Simulation summary

Crystal  Space group  Case  Functional  Remark  Result  lab value
B3Mo  R-3m  -  r2SCAN  -  resistivity from phonons at 300 K (in the basal plane) 20.25 μΩ cm; resistivity from phonons at 300 K (along c) 19.70 μΩ cm; electron-phonon coupling constant λ 0.251; electrons' mean free path at 300 K 17.15 nm  -
Bi4Br2ClISe4  Cm  -  optPBE-vdW  -  mean electron effective mass 0.28 electron masses  -
CaCu2S2  P-3m1  -  r2SCAN  -  calculated band gap 1.62 eV  -
palmierite-type O8Sr3V2  -  -1.5% biaxial strain in the (10-10) plane  HSE06  -  calculated smallest direct gap 5.495 eV  unstrained O8Sr3V2 (R-3m): band gap = 3.45 eV (powder, 295 K, UV-visible diffuse reflectance)
BaCsH6Ir  F-43m  -  rev-vdW-DF2  without LO-TO splitting  highest zone-center phonon frequency 1939 cm⁻¹  -
hexagonal close-packed Ti  -  -  GFN1-xTB (tight binding)  -  volume 18.3 Å³ per atom  volume = 17.64 Å³/atom (diffraction)
AuPtTiZn  I-4m2  -  vdW-DF  -  volume 16.7 Å³ per atom  -
Ag2RaS4Si  I-42m  -  r2SCAN  without LO-TO splitting  highest zone-center phonon frequency 506 cm⁻¹  -
AsO4Ta  I4_1/a  -  HSE06  without LO-TO splitting  highest zone-center phonon frequency 796 cm⁻¹  -
KRhS2  R-3m  -  PET-OMat-S (machine-learned potential)  -  formation energy -0.49 eV per atom  -
Ag2AuSn  P3m1  -  LDA  -  density of states within about 0.2 eV of the Fermi level 0.303 states/eV per atom; mean Fermi velocity 11.10 10⁵ m/s  -
TaAl5  P4/mmm  -  PBEsol  -  volume 16.2 Å³ per atom  -
LuGaAl2O6  R3m  -  PBEsol  -  elastic Debye temperature 548.4 K  -
AsIn5P3Sb  Cm  +2.25% biaxial strain in the (001) plane  PBEsol  -  energy relative to the unstrained cell 7.873 meV/atom; mean in-plane stress, positive in tension 1.993 GPa  -
Al4SbAs3  P-43m  -  revTPSS  -  hole mass (harmonic mean over directions) 0.224 m_e; energy of mixing from AlAs and AlSb in the F-43m structure 29.07 meV/atom  -
Co4NiTa  F-43m  -  optB88-vdW  -  density of states within about 0.2 eV of the Fermi level 1.792 states/eV per atom; spin polarisation near the Fermi level -65.69 %; largest spin moment on one atom 0.951 μB  -
Ag2BaS2  P-3m1  -  M08-SO  -  calculated smallest direct gap 3.707 eV  -
Ba5SSe4  Immm  -  LDA  -  calculated band gap 1.85 eV  -
Ba2MgIn3  Cm  -  vdW-DF-C09  doubtful: it includes the strain energy of another functional's geometry  formation energy -0.51 eV per atom  -
BiFTe  P3m1  +0.8% uniaxial strain along [11-20]  r2SCAN+D3(BJ)  without LO-TO splitting  highest zone-center phonon frequency 177 cm⁻¹  -
Ba2BiNbO6  C2/m  -0.8% uniaxial strain along [001]  MACE-MPA-0+D3(BJ) (machine-learned potential)  -  volume 16.1 Å³ per atom  -
Mg2ZnO3  P4/nmm  -1.5% uniaxial strain along [100]  rigid-ion Morse (force field)  -  energy relative to the unstrained cell 1.810 meV/atom; uniaxial stress, positive in tension -4.168 GPa  -
AgAuNi2  P2/m  -  r2SCAN  -  net magnetic moment 0.35 μB per atom  -
Sc4PS3  Pm-3m  -  PBEsol  -  density of states within about 0.4 eV of the Fermi level 0.423 states/eV per atom; shear modulus (Hill average) 64.32 GPa; Young's modulus (Hill average) 161.4 GPa; highest zone-centre vibration of the computed cell 359.3 cm⁻¹; energy of mixing from ScS and ScP in the Fm-3m structure -35.92 meV/atom; Poisson's ratio (Hill average) 0.255  -
Si2TiW  Pmn2_1  -  PBEsol+DMFT  -  largest lasting moment of a d shell in the paramagnet 0.081 μB; largest instantaneous moment of a d shell 1.628 μB; mass enhancement of the quasiparticles 1.065  -
Ba3Sc2ZrO9  P-3m1  -  MACE-MPA-0 (machine-learned potential)  -  formation energy -3.08 eV per atom  -
Cl2OTe  Pca2_1  -  HSE06+D3(BJ)  doubtful: it relaxed to a cell whose proportions differ from the given one's by over 8%  volume 22.0 Å³ per atom  -
Au2CdSc  Fm-3m  -  PBEsol  -  density 12.47 g/cm³; mean distance to the nearest neighbour 2.878 Å; lattice constant a 6.646 Å; mean distance from the Sc site to its 8 nearest neighbours 2.878 Å  -
TaNb3AsBi3  Pmm2  -2.4% uniaxial strain along [010]  MACE-MPA-0 (machine-learned potential)  -  volume 21.8 Å³ per atom  -
Bi2CdSr2  Cmc2_1  -  r2SCAN  without LO-TO splitting  highest zone-center phonon frequency 144 cm⁻¹  -
Bi2Ge2O7  C2/m  -  HSE06  -  formation energy -1.46 eV per atom  -
GeIBr2  C2/m  at 6 GPa  r2SCAN+rVV10  -  calculated band gap 1.98 eV  -